DFT-PBEsol predicts that HgInSb [C2/m] has an average volume per atom of 25.8 Å³ per atom.
MACE-MPA-0+D3(BJ) (machine-learned potential) predicts that CdHg3BeTe5 [R3m, rhombohedral] has an average volume per atom of 32.5 Å³ per atom.
DFT-r2SCAN predicts that Cu2MnSiS3Se [Cm] has an average volume per atom of 19.1 Å³ per atom.
Experiment gives Zr3Ga2 (P4/mbm) a volume of 19.94 Å³/atom (diffraction). DFT (LDA) gives Zr3Ga2 [P4/mbm, tetragonal] an average volume per atom of 18.8 Å³ per atom.
MACE-MPA-0 (machine-learned potential) gives Ag4In3 [I4/mmm, tetragonal] (at a pressure of 10 GPa) an average volume per atom of 18.4 Å³ per atom.
PET-OMAD-S (machine-learned potential) predicts that CuInF4 [P-43m, cubic] (at a pressure of 4 GPa) has an average volume per atom of 15.5 Å³ per atom.
PET-MAD-S 1.6 (machine-learned potential) gives PdTaF6 [Fm-3m, cubic] an average volume per atom of 20.0 Å³ per atom.
Experimentally, SrLiSb (Pnma) has a volume of 27.29 Å³/atom (diffraction). optPBE-vdW predicts that SrLiSb [P63/mmc] has an average volume per atom of 28.4 Å³ per atom.
DFT-r2SCAN predicts that Sr2TaNO3 [Immm, orthorhombic] (at a pressure of 6 GPa) has an average volume per atom of 14.2 Å³ per atom.
DFT-PBEsol predicts that Ba6ZrO8 [Fm-3m] has an average volume per atom of 20.3 Å³ per atom.
PET-OMat-S (machine-learned potential) predicts that Ga2AlAs3 [I-4m2, tetragonal] (ε_biax = +1.2% in the (001) plane) has an average volume per atom of 24.0 Å³ per atom.
Experiment gives C8H6O4 (P-1) a volume of 9.85 Å³/atom (298 K, diffraction). r2SCAN+rVV10 gives C8H6O4 [P-1] an average volume per atom of 9.1 Å³ per atom.
DFT-r2SCAN gives AuAg2In4 [C2/m, monoclinic] an average volume per atom of 22.4 Å³ per atom.
DFT-PBEsol gives TiMn2Fe5 [I4/mmm, tetragonal] (at a pressure of 2.5 GPa) (remark: doubtful) an average volume per atom of 10.8 Å³ per atom.
WC predicts that FeAlPb [I4mm] has an average volume per atom of 17.6 Å³ per atom.
DFT-PBEsol gives MgCd3ZnS3Se2 [Cm, monoclinic] (37% unlike-species pairs, Cm ordering) (remark: doubtful: it relaxed to a cell whose proportions differ from the given one's by over 8%) an average volume per atom of 24.4 Å³ per atom.
LAK gives LiSc2CSn [P4/mmm, tetragonal] an average volume per atom of 18.0 Å³ per atom.
rev-vdW-DF2 predicts that TiMo3S6Te2 [P3m1] (+1.6% biaxial strain in the (0001) plane) has an average volume per atom of 20.2 Å³ per atom.
SevenNet-l3i5 (machine-learned potential) predicts that Pd2NiGe4 [R-3m] has an average volume per atom of 16.6 Å³ per atom.
PET-OMAD-S (machine-learned potential) predicts that RuIrNi3Al5 [P4mm, tetragonal] (ε_biax = +2% in the (001) plane) has an average volume per atom of 12.7 Å³ per atom.
DFT-PBEsol predicts that Rb2MoOCl5 [I4mm, tetragonal] has an average volume per atom of 26.5 Å³ per atom.
As measured, Ti3Ni4 (R-3) has a volume of 13.23 Å³/atom (diffraction). EAM (force field) gives Ti3Ni4 [I4/mmm] (remark: doubtful: it relaxed to a cell whose proportions differ from the given one's by over 8%) an average volume per atom of 13.8 Å³ per atom.
Experimentally, NaHg (Cmcm) at ambient pressure has a volume of 25.26 Å³/atom (diffraction). PET-OMat-S (machine-learned potential) predicts that alpha-NaHg (at a pressure of 3 GPa) has an average volume per atom of 22.9 Å³ per atom.
PET-MAD-S 1.6 (machine-learned potential) gives Nb3Al2 [P4/mbm, tetragonal] (at a pressure of 5 GPa) an average volume per atom of 16.6 Å³ per atom.